DFT results

| Formula | Space group | System | Method | Remark | Result | experiment |
|---|---|---|---|---|---|---|
| B1 titanium carbide | - | +1% strain applied along the [110] axis | hybrid DFT (HSE06) | - | cell volume per atom 10.0 Å^3/atom | unstrained TiC (Fm-3m): volume 10.13 Å³/atom (diffraction) |
| CdPb3S3Se | #160 | using the MgPb3S3Se cell parameters | DFT-PBEsol | without LO-TO splitting | highest-frequency Γ mode without LO–TO splitting 242 cm-1 | - |
| magnesium lithium indium sulfide Mg2LiInS4 | #121 | - | MACE-MPA-0 (machine-learned potential) | - | bulk modulus K 47 GPa | - |
| CdHg2ZnSTe3 | Amm2 | - | PET-OMat-S (machine-learned potential) | - | formation energy from the elements -0.27 eV/atom | - |
| AuInSSe | #24 | - | DFT (r2SCAN) | doubtful: this method may have relaxed the cell to another structure than the given one | wavenumber of the lowest-lying optical phonon at the Brillouin zone centre (negative if imaginary) 30.78 cm-1; average ε∞ 8.053 | - |
| hafnium gallium arsenide Hf2GaAs3 | #115 | - | DFT-PBEsol | doubtful | ρ0 × λ (∥ c) 52.97 10⁻¹⁶ Ω m² | - |
| 1T-tantalum disulfide | - | biaxial ε∥ = -1.2%, (0001) plane | rVV10 | - | cell volume per atom 19.6 Å^3/atom | unstrained TaS2 (Fmm2): volume 35.06 Å³/atom (diffraction) |
| Cu2AgAu intermetallic | #10 | - | DFT (r2SCAN) | - | formation energy from the elements 0.07 eV/atom | - |
| rock-salt zinc telluride | #225 | - | r2SCAN+SOC | doubtful | average Fermi velocity 5.494 10⁵ m/s | - |
| Cu2GaAlSe2S2 | #1 | - | DFT-PBEsol | - | hole effective mass (harmonic mean over directions) 0.349 m₀; modulus of rigidity (Hill average) 33.51 GPa; Hill-averaged Young's modulus 88.24 GPa; frequency of the highest optical mode at Γ in the computed cell 422.2 cm-1; enthalpy of mixing ΔH_mix from the I-4 end members Cu2GaAlSe4 and Cu2GaAlS4 4.043 meV atom⁻¹; ν_VRH 0.317 | - |
| lithium tantalum niobium oxide Li2TaNbO6 | #1 | - | r2SCAN+D3(BJ) | doubtful | electron effective mass 3.20 m₀ | - |
| sodium lanthanum gold arsenide NaLaAuAs | #216 | - | DFT-PBEsol | - | ν_VRH 0.321; polycrystalline P-wave velocity 3.489 km/s; isotropic aggregate VS 1.790 km/s; Debye temperature (elastic) 209.2 K | - |
| BaSc2Y intermetallic | #123 | - | DFT (r2SCAN) | - | in-plane ρ0 × λ (⊥ c) 12.73 10⁻¹⁶ Ω m²; ρ0 × λ (∥ c) 37.32 10⁻¹⁶ Ω m² | - |
| AgInSn intermetallic | #46 | - | PET-OMat-S (machine-learned potential) | - | cell volume per atom 23.8 Å^3/atom | - |
| barium yttrium oxide Ba3Y4O9 | #148 | - | r2SCAN+rVV10 | - | theoretical lowest direct band-gap energy E_dir 4.075 eV | Ba3Y4O9 (R3): band gap 5.59 eV (powder, diffuse reflectance) |
| InSb3SeTe5 | #160 | - | r2SCAN+D3(BJ) | - | cell volume per atom 31.4 Å^3/atom | - |
| CoAl3 intermetallic | #194 | - | DFT (r2SCAN) | - | theoretical Eg 0.00 eV | - |
| ZnGeO3 | Amm2 | - | DFT (r2SCAN) | - | cell volume per atom 14.3 Å^3/atom | - |
| B4P3Sb | #156 | +1% strain applied along the [1-100] axis | DFT-PBEsol | without LO-TO splitting | highest-frequency Γ mode without LO–TO splitting 787 cm-1 | - |
| magnesium zirconium carbide MgZr3C | #221 | - | BLYP | - | electronic density of states near the Fermi level (within about 0.2 eV) 0.575 states/eV per atom | - |
| silver copper thallium sulfide AgCuTl2S4 | #121 | - | SevenNet-l3i5 (machine-learned potential) | - | cell volume per atom 24.7 Å^3/atom | - |
| ordered Rb0.5K2.5P | #156 | - | DFT (r2SCAN) | - | electron effective mass 0.18 m₀ | - |
| PbGeTe4 | I422 | - | LDA+SOC | - | electronic density of states near the Fermi level (within about 0.2 eV) 0.219 states/eV per atom | - |
| YNiGa intermetallic | #194 | - | DFT-PBEsol | doubtful | electronic density of states near the Fermi level (within about 0.2 eV) 0.744 states/eV per atom | - |
| MoOBr2I2 | C2/m | +1.5% biaxial strain in the (001) plane, other dimensions held | r2SCAN+rVV10 | - | electronic density of states near the Fermi level (within about 0.2 eV) 0.237 states/eV per atom; energy difference ΔE with respect to the unstrained lattice 5.137 meV atom⁻¹; average of the two in-plane principal stresses (tension taken as positive) 1.930 GPa | - |
| Cd2Zn3S4Se | #119 | - | DFT (r2SCAN) | - | static dielectric constant ε0 9.2 | - |
| Cs2LiOCl | #123 | - | DFT-PBEsol | - | cell volume per atom 26.6 Å^3/atom | - |
| SrAu2GeSn | #44 | - | hybrid DFT (HSE06) | without LO-TO splitting | highest-frequency Γ mode without LO–TO splitting 215 cm-1 | - |
| SrPtPdZn intermetallic | #160 | - | DFT-PBEsol | without LO-TO splitting | highest-frequency Γ mode without LO–TO splitting 218 cm-1 | - |
| NiAu2In4 intermetallic | #166 | using the PdAu2In4 cell parameters | hybrid DFT (HSE06) | - | theoretical Eg 0.00 eV | - |
| Pb3ZnSe3Te | #160 | - | r2SCAN+rVV10 | doubtful | electron effective mass 0.21 m₀ | - |
| TiNi2In | Fm-3m | - | GAM | - | theoretical Eg 0.00 eV | - |